Computed values

PBEsol run on hexagonal ZrWC2 [P-6m2, no. 187], [1-100] axis strained uniaxially by -1.2% finished: ⟨ε_⊥⟩ = 0.269 %
GFN1-xTB (tight binding) run on InGaAlP3 [Cm] finished: average volume per atom = 23.1 Å³/atom
CHGNet 0.3.0 (machine-learned potential) run on BaSrNb2O6 [Fm-3m], +1% biaxial strain in the (001) plane finished: average volume per atom = 14.2 Å³/atom
MACE-MPA-0 (machine-learned potential) run on cubic SnSi3C4 [P-43m, no. 215], [111] axis strained uniaxially by -1.6% finished: E_strain = 3.296 meV/atom, uniaxial stress σ (positive in tension) = -5.598 GPa
HSE03 run on 2H-SiGe finished: theoretical direct gap E_g,dir = 0.871 eV
BLYP run on WNbCrN3 [R32] (remark: doubtful: it includes the strain energy of another functional's geometry) finished: formation energy from the elements = -0.68 eV per atom
PBEsol run on MgZnSc4O8 [F-43m], on the lattice of MgZnGa4O8 finished: average nearest-neighbor distance = 1.943 Å, Sc-site bond length averaged over the 6 nearest neighbours = 2.032 Å
SCAN run on Ti2GeO [Cmmm] finished: N(E) within ~0.2 eV of E_F = 0.311 states/eV per atom, mean Fermi speed = 3.850 10⁵ m/s
vdW-DF2 run on rhombohedral Pt3CuAl4 [R3, no. 146] finished: average volume per atom = 15.8 Å³/atom
PBEsol+D3 run on monoclinic Sn4S3Se5 [Cm, no. 8], under biaxial strain of -4.5% in the (010) plane (remark: doubtful: the gap is so narrow that the bands may be crossed or inverted) finished: theoretical direct gap E_g,dir = 0.198 eV
PBEsol run on monoclinic CoPtSi2 [Pm, no. 6] finished: min. Pt–1NN distance = 2.391 Å, distance from Pt to its farthest first-shell neighbor = 2.944 Å
PET-OMat-S (machine-learned potential) run on rhombohedral Ni3SeO6 [R3, no. 146] finished: Hill-averaged shear modulus G_H = 81.86 GPa, Young's modulus (Voigt–Reuss–Hill average) = 209.8 GPa, elastic modulus C11 = 293.8 GPa, elastic modulus C12 = 120.2 GPa, elastic modulus C13 = 91.95 GPa, elastic modulus C33 = 253.5 GPa
LDA run on monoclinic IrPt2NiSi4 [Pm, no. 6] finished: formation energy from the elements = -0.71 eV per atom
PBEsol run on hexagonal Y2ScAlO6 [P-6m2, no. 187], under biaxial strain of +0.5% in the (0001) plane finished: E_strain = 0.531 meV/atom, average in-plane stress (tensile positive) = 1.282 GPa
PBE run on monoclinic SnGe4SiN8 [C2/m, no. 12], under biaxial strain of +1.2% in the (010) plane finished: distance from Sn to its farthest first-shell neighbor = 2.131 Å, lattice strain perpendicular to the (010) planes = -0.490 %
SevenNet-0+D3(BJ) (machine-learned potential) run on monoclinic Hf2ZrTiO8 [Pm, no. 6], under biaxial strain of +3% in the (010) plane finished: E_strain = 16.95 meV/atom, average in-plane stress (tensile positive) = 7.614 GPa
PBEsol run on Cu2WS4 (copper tungsten sulfide), free-standing 2D crystal, uniaxial strain of +1% in the sheet plane, transverse to the shortest primitive vector finished: min. optical phonon freq. at Γ (imag. as negative) = 95.06 cm⁻¹
PBEsol run on trigonal Al6P5As [P3m1, no. 156] finished: directionally averaged hole effective mass (harmonic mean) = 0.381 mₑ, Hill-averaged shear modulus G_H = 44.49 GPa, Young's modulus (Voigt–Reuss–Hill average) = 113.5 GPa, elastic modulus C11 = 152.5 GPa, elastic modulus C12 = 55.15 GPa
PBE run on NbWS4, sheet, +3.6% biaxial strain in its plane finished: average nearest-neighbor distance = 2.455 Å, thickness between the outermost atoms = 3.056 Å, min. Nb–1NN distance = 2.487 Å, distance from Nb to its farthest first-shell neighbor = 2.527 Å
r²SCAN run on Sc4AlN5 [R-3m] finished: directionally averaged hole effective mass (harmonic mean) = 0.408 mₑ
WC run on hexagonal HfZr [P-6m2, no. 187] (remark: doubtful: it includes the strain energy of another functional's geometry) finished: formation energy from the elements = 0.01 eV per atom
PET-MAD-S 1.6 (machine-learned potential) run on cubic NbRu2Ag [Fm-3m, no. 225] finished: bulk elastic modulus = 210 GPa
non-SCC DFTB (tight binding) run on orthorhombic tridymite (SiO2) [C2221], -1.5% uniaxial strain along [010] finished: average volume per atom = 13.9 Å³/atom [expt.: unstrained SiO2 (C2221): volume 15.08 Å³/atom (diffraction)]
PET-OMat-S (machine-learned potential) run on tetragonal PbSiGe2 [P-4m2, no. 115] finished: elastic modulus C44 = 33.12 GPa, VRH Poisson's ratio = 0.284, longitudinal wave velocity of the polycrystalline aggregate = 3.730 km/s, polycrystalline transverse sound velocity = 2.050 km/s, elastic-constant Debye temperature T_D = 226.4 K